First-principles data

Nb2BN in Cmcm by r²SCAN, from the Fermi surface -> direction-averaged plasma frequency 4.67 eV
hexagonal Ni2SbTe2 in P63/mmc, No. 194 by r²SCAN+rVV10, from the Fermi surface -> direction-averaged plasma frequency 3.66 eV
Mn2Rh4SnGe in R-3m by r²SCAN, from the Fermi surface -> direction-averaged plasma frequency 4.43 eV
VW in Imma by r²SCAN, from the Fermi surface -> direction-averaged plasma frequency 6.53 eV
cubic Nb3Te in Pm-3n, No. 223 by r²SCAN, from the Fermi surface -> direction-averaged plasma frequency 4.64 eV
fluorite-type LaH2 in Fm-3m by r²SCAN+rVV10, from the Fermi surface -> direction-averaged plasma frequency 4.01 eV [observed: LaH2 (Fm-3m): plasma energy 3.88 eV (film, ellipsometry)]
AuCu3-type YIn3 in Pm-3m by r²SCAN, from the Fermi surface -> direction-averaged plasma frequency 6.41 eV
tetragonal Ta4NiSi in P4/mcc, No. 124 by r²SCAN, from the Fermi surface -> direction-averaged plasma frequency 2.49 eV
rock-salt SnSb in Fm-3m by r²SCAN, from the Fermi surface -> direction-averaged plasma frequency 8.67 eV
gamma′-Ni3Al in Pm-3m by r²SCAN, from the Fermi surface -> direction-averaged plasma frequency 4.49 eV
tetragonal AcCuBi2 in P4/nmm, No. 129 by PBEsol, from the Fermi surface -> direction-averaged plasma frequency 4.97 eV
tetragonal Zr5MoSb2 in I4/mcm, No. 140 by PBEsol, from the Fermi surface -> direction-averaged plasma frequency 2.64 eV
hexagonal BaIrAs in P63/mmc, No. 194 by r²SCAN+rVV10, from the Fermi surface -> direction-averaged plasma frequency 4.46 eV
mitrofanovite Pt3Te4 by r²SCAN+rVV10, from the Fermi surface -> direction-averaged plasma frequency 4.47 eV
hexagonal CuTi4N3 in P63/mmc, No. 194 by r²SCAN, from the Fermi surface -> direction-averaged plasma frequency 3.43 eV
CrB-type YSi by PBEsol, from the Fermi surface -> direction-averaged plasma frequency 3.74 eV